At the PBE level, LuV4Al8 [I4/mmm] shows an atomic volume of 16.5 Å³/atom.
At the PBEsol level, GaIn$_{4}$P$_{4}$As [#8] (+2% biaxial strain in the (001) plane) shows a first-shell As bond distance (max.) of 2.642 Å and a perpendicular strain ε$_{⊥}$ along the (001) normal of -2.014 %.
At the PBE level, Pd$_{2}$Si [#139] shows a formation enthalpy of -0.62 eV per atom. When Pd2Si (P-62m) is measured, the formation enthalpy is -240 kJ/mol (298 K).
At the PBEsol level, CdS [P63mc] (+1.5% biaxial strain in the (10-10) plane, other dimensions held) (remark: doubtful) shows an energy relative to the unstrained structure of 3.861 meV/atom.
At the PBE+D3(BJ) level, Pb$_{3}$Ge$_{8}$C [#6] shows an electronic density of states near the Fermi level (within about 0.4 eV) of 0.291 states/eV per atom.
At the HSE06 level, Na$_{6}$SbAsO$_{8}$ [#195] shows a calculated E$_{gap}$ of 4.44 eV.
According to r2SCAN, simple cubic Bi [Pm-3m] has an atomic volume of 34.5 Å³/atom. Measurements on Bi (R-3m) find a volume of 35.38 Å³/atom (diffraction).
According to PBE, TiSiO$_{4}$ [#31] has a directional harmonic mean hole mass ⟨1/m$_{h}$*⟩⁻¹ of 1.734 mₑ.